Formula & Symmetry & System & expt. & Theory & Remark & Mean atomic volume [Å^3/atom] \\
\hline
antifluorite magnesium silicide & - & - & volume = 21.22 Å³/atom (diffraction) & r2SCAN & - & 21.1 \\
Ru-Co-Sn compound RuCoSn2 & No. 4 & -1% biaxial strain in the (010) plane & - & SevenNet-0 (machine-learned potential) & - & 16.8 \\
CdS & P63mc & at 1.5 GPa & CdS (F-43m) at ambient pressure: volume = 24.81 Å³/atom (diffraction) & Stillinger-Weber (force field) & - & 24.2 \\
niobium phosphide & No. 225 & - & - & revPBE & - & 16.5 \\
zinc cadmium tin oxide (ZnCdSn4O6) & No. 8 & +0.75% biaxial strain in the (010) plane & - & PBE & - & 18.2 \\
Ga2AlP3 & I-4m2 & +2% biaxial strain in the (110) plane & - & GFN1-xTB (tight binding) & - & 22.5 \\
In2TeSe & No. 156 & - & - & rev-vdW-DF2 & - & 32.9 \\
indium aluminum antimonide (In3Al2Sb5) & No. 119 & - & - & PET-MAD-S 1.6+D3(BJ) (machine-learned potential) & - & 32.1 \\
magnesium cadmium zinc oxide (Mg2CdZnO4) & No. 6 & +0.8% biaxial strain in the (001) plane & - & PBE & - & 13.4 \\
Fe-Co-Ni compound FeCo2Ni & No. 65 & -0.5% biaxial strain in the (001) plane & - & MACE-MPA-0 (machine-learned potential) & - & 11.1 \\
zinc-blende indium arsenide & - & +1.5% uniaxial strain along [111] & unstrained InAs (F-43m): volume = 27.79 Å³/atom (diffraction) & PET-OMat-S+D3(BJ) (machine-learned potential) & - & 28.8 \\
diamond-cubic Ge & Fd-3m & - & volume = 22.63 Å³/atom (diffraction) & r2SCAN & - & 22.9 \\
SnSi3C2Ge2 & Pm & at 20 GPa & - & GFN1-xTB (tight binding) & doubtful: it relaxed to a cell whose proportions differ from the given one's by over 8% & 13.8 \\
BaCd2S3 & Cmmm & at 2 GPa & - & RPBE & - & 28.4 \\
scandium indium nitride (ScInN2) & No. 164 & - & - & PBEsol & - & 11.9 \\
indium gallium nitride (In3GaN4) & No. 215 & -0.75% biaxial strain in the (001) plane & - & PBEsol & - & 14.3 \\
Li2CdMn3O8 & R-3m & -3% biaxial strain in the (11-20) plane & - & PBE & - & 11.0 \\
copper tantalum oxide (CuTaO3) & No. 63 & - & - & r2SCAN+rVV10 & doubtful: it relaxed to a cell whose proportions differ from the given one's by over 8% & 14.7 \\
gallium antimonide & No. 187 & - & - & LDA & - & 22.2 \\
Ti2O3 & R-3m & - & Ti2O3 (R-3c): volume = 10.53 Å³/atom (diffraction) & PBE & - & 23.5 \\
LaRu3GeSi & P63/mmc & - & - & SevenNet-l3i5 (machine-learned potential) & - & 17.5 \\
Cs2FCl & No. 166 & - & - & revPBE+D3(BJ) & - & 35.8 \\
LiMnSbO4 & No. 95 & - & - & PBE+U & - & 12.2 \\
ThGeS & No. 139 & - & volume = 22.18 Å³/atom (diffraction) & PBEsol & - & 21.7 \\